cubic rhenium trioxide / r2SCAN, from the Fermi surface / mean free-carrier plasma frequency ω$_{pl}$ 5.86 eV [measured: plasma energy = 5.5 eV]
Cs₂CeCl₆ [Fm-3m] / r2SCAN+rVV10 / formation energy per atom -2.42 eV/atom [measured: Cs2CeCl6 (phase not stated): formation enthalpy = -1974.1 kJ/mol, or -2.2733 eV/atom (298 K)]